Calculated properties

PBEsol gives a Hg_In center in Ga2 In1 O6 Sc1 in R3, no. 146 (site fraction 1/4) a net spin moment of the cell of 1 μB and a largest spin moment on one atom of 0.153 μB.
PBE predicts that the (001) surface of GaNbSi2 in P21 (15.0 Å film) has a work function of 4.6 eV.
LDA gives ordered Sn₀.₂₅Si₀.₂₅Ge₀.₅ in P-4m2, no. 115 a calculated band gap of 0.2 eV.
SevenNet-0 (machine-learned potential) predicts that thortveitite (Sc₂Si₂O₇) has a volume of 12 Å³/atom. Experimentally, it has a volume of 11.47 Å³/atom (diffraction).
WC predicts that an In_Mg center in rutile-type MgH₂ (site fraction 1/16) (remark: doubtful) has a net spin moment of the cell of 0.068 μB and a largest spin moment on one atom of 0.013 μB.
HSE06 gives a Ga_Sc⁰ center (site 1 of 2) in ordered ScGa₀.₅Al₀.₅S₃ in R3, no. 146 (periodic cell with 30 atoms) a calculated widest gap near the Fermi level of 2.277 eV and a calculated gap between filled and empty levels of 2.277 eV.
PBE predicts that the Gd1 Zn1 (1 1 0) surface in Pm-3m, no. 221 (7.7 Å thick film) has a magnetic moment of 3.7 μB/atom.
r²SCAN gives an Al_Pt⁰ center in CaF2-type PtAl₂ (Al-rich limit, 24-atom supercell) (remark: doubtful: it includes the strain energy of another functional's geometry) a formation energy of 0.1 eV.
SevenNet-l3i5 (machine-learned potential) gives ordered FeS₀.₅Se₀.₅ in P4mm, no. 99 (remark: doubtful: it includes the strain energy of another functional's geometry) a formation energy of -0.4 eV/atom.
PBEsol gives Ba2 O6 Pb1 Sn1 in I4/m, no. 87 a calculated band gap of 0.4 eV.
PBEsol predicts that the L10 FePt (1 1 0) surface in P4/mmm, no. 123 (9.5 Å thick film) has a magnetic moment of 1.7 μB/atom.
LDA predicts that a Si_Ga center (site 3 of 4) in ordered GaSe₀.₇₅S₀.₂₅ in P3m1, no. 156 (site fraction 1/16) (remark: doubtful: it includes the strain energy of another functional's geometry) has a substitution energy of 1.6 eV.
r²SCAN predicts that the Hf1 N3 Ti1 Zr1 (11-20) surface in P3m1, no. 156 (9.4 Å thick film) has a work function of 2.9 eV.
r²SCAN gives the (110) surface of MgCdSe2 in I-42d (8.5 Å film) an ionization potential of 6.4 eV.
r2SCAN+D3(BJ) predicts that the As1 Ga3 P1 Sb1 (0 1 0) surface in Cm, no. 8 (8.2 Å thick film) has an ionization potential of 5.2 eV.
optB88-vdW gives a V_Ge⁰ center in Ge1 Mo1 Si1 in I4mm, no. 107 (periodic cell with 27 atoms) a density of states within about 0.4 eV of the Fermi level of 0.407 states/eV per atom.
PBEsol predicts that the Al2 Cu1 (0 1 0) surface in Cmmm, no. 65 (11.6 Å thick film) has a work function of 4.5 eV.
PBEsol gives the ordered Cd₀.₅Zn₀.₅S₀.₅Se₀.₅ (11-20) surface in P3m1, no. 156 (8.0 Å thick film) an electron affinity of 4.0 eV.
LDA gives the ordered In₀.₅Al₀.₅P₀.₅As₀.₅ (11-20) surface in R3m, no. 160 (10.1 Å thick film) a surface energy of 0.7 J/m2.
PBE+D3(BJ) gives a V_Bi⁰ center (site 2 of 6) in Bi3 Se1 Te2 in P3m1, no. 156 (36-atom supercell, referenced to the pure elements) (remark: doubtful) a formation energy of 1.9 eV.
PBE gives zinc-blende GaAs a shear modulus (Hill average) of 40.03 GPa, a Young's modulus (Hill average) of 98.17 GPa, an elastic constant C11 of 97.34 GPa, an elastic constant C12 of 40.98 GPa, an elastic constant C44 of 50.64 GPa and a transverse speed of sound in a polycrystal of 2.813 km/s. As measured, GaAs (F-43m) has a shear modulus of 46.6 GPa, a Young's modulus of 119 GPa (single crystal), a C11 of 118.1 GPa, a C12 of 53.5 GPa (zincblende), a C44 of 59.5 GPa (cubic) and a transverse speed of sound of 3.35 km/s (single crystal, 300 K, piezoelectrically active shear mode).
PBEsol predicts that a Zr_Hf⁰ center in ordered Hf₀.₅Zr₀.₅C in P4/mmm, no. 123 (32-atom supercell, referenced to the pure elements) has a formation energy of 0.2 eV.
WC gives the Li1 N1 O1 Si1 (1 0 0) surface in Pca2₁, no. 29 (10.4 Å thick film) an electron affinity of 2.4 eV.
PBE gives the Co1 Fe2 (0 1 0) surface in Fmmm, no. 69 (4.0 Å thick film) a work function of 4.3 eV.